Simulation summary

| Compound | Symmetry | System | experiment | Functional | Volume [Å³/atom] |
|---|---|---|---|---|---|
| rocksalt PaN | - | - | - | r2SCAN | 15.1 |
| TiTc2Si | No. 225 | - | - | r2SCAN | 13.7 |
| CaGa2Br5Cl | No. 19 | - | - | r2SCAN | 31.4 |
| ordered Zr0.5Ti1.5SnC | No. 156 | - | - | r2SCAN | 15.7 |
| SmH3 | No. 139 | - | - | r2SCAN | 9.4 |
| Th2Te | No. 139 | - | - | r2SCAN+rVV10 | 31.7 |
| TiSnO4 | No. 13 | - | - | r2SCAN | 11.0 |
| Ba(BH4)Br | No. 160 | - | - | r2SCAN+rVV10 | 15.4 |
| Pd5CdAs | P4/mmm | - | - | r2SCAN+rVV10 | 15.9 |
| Sr2Tl2N | Pmmn | - | - | rev-vdW-DF2 | 26.4 |
| Y3Ag3Sb4 | No. 220 | - | - | r2SCAN | 24.5 |
| Pb3Bi2O3 | P21/m | - | - | rev-vdW-DF2 | 25.4 |
| YGe2 | No. 65 | - | - | r2SCAN | 21.4 |
| CuAl5Se8 | No. 216 | - | - | r2SCAN | 20.9 |
| Li5CuI6 | No. 157 | - | - | r2SCAN+D4 | 31.6 |
| Y4CuS3 | I4/mmm | - | - | r2SCAN | 21.7 |
| PbZrO3 | No. 148 | - | PbZrO3 (Pbam): volume 14.27 Å³/atom (100 K, diffraction) | r2SCAN | 17.5 |
| Hg3ZrS2Cl6 | No. 14 | - | volume 26.16 Å³/atom (diffraction) | HSE06+D3 | 25.6 |
| Ti4Tc | No. 63 | - | - | r2SCAN | 16.4 |
| LiBeSb | Pnma | - | LiBeSb (P63mc): volume 16.78 Å³/atom (diffraction) | r2SCAN+rVV10 | 17.5 |
| Mg5HgIn3Al | P4mm | - | - | r2SCAN | 21.6 |
| UCoC2 | Amm2 | - | - | r2SCAN | 12.2 |
| CaZn2Si2 | No. 139 | - | - | r2SCAN | 17.9 |
| SrIn2C4 | No. 191 | - | - | r2SCAN+rVV10 | 18.3 |
| K2TiGeSe4 | No. 121 | - | - | r2SCAN | 28.5 |
| PdBr4 | P2/c | - | - | rev-vdW-DF2 | 26.7 |
| Mg2GaBi2 | No. 164 | - | - | PBEsol | 27.6 |
| SrS4O13 | P1 | no spin | - | r2SCAN+rVV10 | 14.6 |
| HgPb2P2 | No. 164 | - | - | r2SCAN+rVV10 | 30.6 |
| Zn4TeS3 | I-42m | - | - | r2SCAN | 21.6 |
| ordered Sn0.5Ge0.5Se | No. 8 | - | - | rev-vdW-DF2 | 25.3 |
| Cs2NbOBr5 | No. 107 | - | - | r2SCAN+rVV10 | 33.1 |